First-principles data

DFT-PBE predicts that ordered MnS0.5Te0.5 (R-3m) (remark: not the ground state) has an average volume per atom of 19.3 Å3/atom.
DFT-PBE predicts that NdLiOS (P4/nmm) has a total magnetic moment per atom of 0.75 Bohr magnetons per atom.
rSCAN predicts that L12 Mg3Sn has a formation energy of -0.13 eV per atom.
PBE+D3(BJ) predicts that TiTaSnTe6 (P3m1) (pressurized to 4 GPa) has a DOS within ~0.2 eV of E_F of 0.573 states/eV per atom.
DFT-PBE predicts that Sc3InAlN5 (R3m) (-1% uniaxial strain along [1-100]) (remark: doubtful) has an electron effective mass of 0.47 m₀.
PBE0@PBE predicts that wurtzite AlP (P63mc) has a calculated minimum direct band gap of 3.886 eV. Experiment gives AlP (zincblende, F-43m) a smallest direct gap of 3.62 eV (298 K).
DFT-r2SCAN gives ScInO3 (R-3) an average volume per atom of 12.2 Å3/atom.
DFT (LDA) predicts that BiSb5Te6 (P3m1) (remark: doubtful: the gap is so narrow that the bands may be crossed or inverted) has a calculated band gap E_g of 0.03 eV.
vdW-DF-C09 gives WSeS (Cm) ((001) biaxial strain, ε = +2%) a calculated band gap E_g of 0.77 eV. As measured, WSeS (P3m1) has an optical gap of 1.84 eV (film, 1 layer, photoluminescence band centre).
DFT-r2SCAN gives TiSb (P63/mmc) (started as wurtzite) an average volume per atom of 26.8 Å3/atom. Experiment gives TiSb (P63/mmc) a volume of 22.91 Å³/atom (diffraction).
DFT-PBE predicts that ordered SnS1.5Se0.5 (Ima2) has a lattice parameter a of 7.606 Å, a lattice parameter b of 10.64 Å, a c lattice constant of 7.478 Å, a ρ of 4.528 g/cm³, an average distance from each atom to its closest neighbor of 2.621 Å and a shortest Sn–X distance (X in the first shell) of 2.599 Å.
MACE-MPA-0 (machine-learned potential) predicts that HfNb3O8 (Pmmm) has a K_0 of 218 GPa.
DFT-PBE gives PtAgCu2 (R-3m) (-1.6% strain applied along the [0001] axis) an average lateral strain of 0.441 %.
DFT-PBEsol gives Sc4Al3N7 (R-3m) an electron effective mass of 0.34 m₀.
DFT-r2SCAN predicts that Sr2HfTiO6 (I4/m) (remark: doubtful: it includes the strain energy of another functional's geometry) has a formation energy of -3.54 eV per atom.
SevenNet-0 (machine-learned potential) predicts that Cd4SSe2Te (P3m1) (remark: without LO-TO splitting) has a highest-frequency Γ mode without LO–TO splitting of 246 cm-1.